We ran HSE06 on TeOF2 (space group Pnna) and found that its computed VBM–CBM gap is 4.43 eV.
When Sr2LaCu3O7 (space group Pmmm) is calculated with HSE06, the computed VBM–CBM gap is 0.00 eV.
We ran r²SCAN on the lanthanum iron aluminum arsenide La6Fe9Al4As (space group I4/mcm) and found that its computed VBM–CBM gap is 0.00 eV.
When cadmium uranate (space group R-3m) is calculated with HSE06, the computed VBM–CBM gap is 3.53 eV.
We ran r²SCAN on the Sc-Zr-Ti compound Sc2Zr4Ti (space group R3m) and found that its computed VBM–CBM gap is 0.00 eV.
When the thallium magnesium cobalt fluoride Tl3Mg2CoF9 (space group P-3m1) is calculated with HSE06, the computed VBM–CBM gap is 5.01 eV.
When the barium lanthanum oxide BaLa2O4 (space group Cmcm) is calculated with HSE06, the computed VBM–CBM gap is 4.00 eV.
When the barium aluminum zirconium sulfide Ba2AlZrS5 (space group Cmc21) is calculated with HSE06, the computed VBM–CBM gap is 0.00 eV.
When RbPaO2S (space group P4mm) is calculated with HSE06, the computed VBM–CBM gap is 3.43 eV.
Experiment gives Ti3O5 (C2/m) a band gap of 0.3 eV (single crystal, 295 K, onset of optical conductivity from polarized reflectivity). When trititanium pentoxide (space group P1) is calculated with HSE06, the computed VBM–CBM gap is 1.29 eV.
We ran HSE06 on CaBiO2At (space group I4mm) and found that its computed VBM–CBM gap is 1.88 eV.
We ran HSE06 on the Ti-Pd-Cu-Ga compound TiPdCuGa (space group F-43m) and found that its computed VBM–CBM gap is 0.00 eV.